Computed values

When Co (Im-3m) is calculated with PBEsol, the electronic density of states near the Fermi level (within about 0.2 eV) is 1.493 states/eV per atom, the avg. Fermi velocity v_F is 3.154 10⁵ m/s, the DOS spin polarization near E_F is -80.85 % and the maximum site-projected spin moment is 1.708 Bohr magnetons. Experimentally, Co (Im-3m) has an ordered moment of 1.7 μB (film, for Co).

When Fe3Co4 (R-3m) is calculated with revPBE, the electronic density of states near the Fermi level (within about 0.2 eV) is 1.590 states/eV per atom.

We ran rev-vdW-DF2 on HfTa₂C₂Si (P3m1) and found that its electronic density of states near the Fermi level (within about 0.2 eV) is 0.403 states/eV per atom.

When cubic antiperovskite Cu₃PdN (under biaxial strain of +3% in the (110) plane, other dimensions fixed) is calculated with rSCAN, the electronic density of states near the Fermi level (within about 0.2 eV) is 0.102 states/eV per atom.